HSE06 run on tetragonal CuAgLa2 [#123] finished: calculated band-gap energy = 0.00 eV
WC run on orthorhombic GeSiC [#44], -3% uniaxial strain along [100] finished: volume = 14.1 Å^3/atom
optB86b-vdW run on Ti2Pt2NiCuAl2 [P-4m2] finished: enthalpy of formation = -0.76 eV atom⁻¹
HISS run on rhombohedral W2TaB6 [#166] finished: calculated band-gap energy = 0.00 eV
bond-order (force field) run on orthorhombic ZnCd3Te4 [#38], -3% uniaxial strain along [100] (remark: without LO-TO splitting) finished: highest phonon wavenumber at q = 0 (without LO–TO splitting) = 227 cm⁻¹
r²SCAN run on orthorhombic Pb2PtCaO6 [#65], +4.5% uniaxial strain along [100] finished: energy relative to the unstrained structure = 15.19 meV atom⁻¹, axial stress under uniaxial loading (tensile positive) = 7.676 GPa
LAK run on hexagonal TiN (titanium(III) nitride) [#187] finished: volume = 10.1 Å^3/atom [lab value: TiN (Fm-3m): volume = 9.51 Å³/atom (diffraction)]
PBEsol run on InGaAlSb3 [Cc] finished: Hill-averaged shear modulus GH = 26.61 GPa, Hill-averaged Young's modulus = 67.67 GPa, Voigt-Reuss-Hill Poisson ratio ν_VRH = 0.271, calculated Vickers hardness (empirical relation) = 4.019 GPa, speed of sound (longitudinal, polycrystalline) = 4.033 km/s
optB86b-vdW run on tetragonal Pt3YP [#99] (remark: without LO-TO splitting) finished: highest phonon wavenumber at q = 0 (without LO–TO splitting) = 447 cm⁻¹
PBEsol run on orthorhombic Al3Ga5Sb4As4 [#38], +3% uniaxial strain along [100] finished: lowest optical phonon frequency at Γ (imaginary shown as negative) = 48.55 cm⁻¹
r²SCAN+D3(BJ)-ATM run on Mg3SSe2 [P3m1] finished: static k value = 6.6
HSE06 run on Rh5Zn [P4/mmm], +2.4% biaxial strain in the (001) plane, other dimensions held finished: N(E) within ~0.2 eV of EF = 0.849 states/eV per atom, energy relative to the unstrained structure = 25.08 meV atom⁻¹, half-trace of the in-plane stress tensor (compression negative) = 11.55 GPa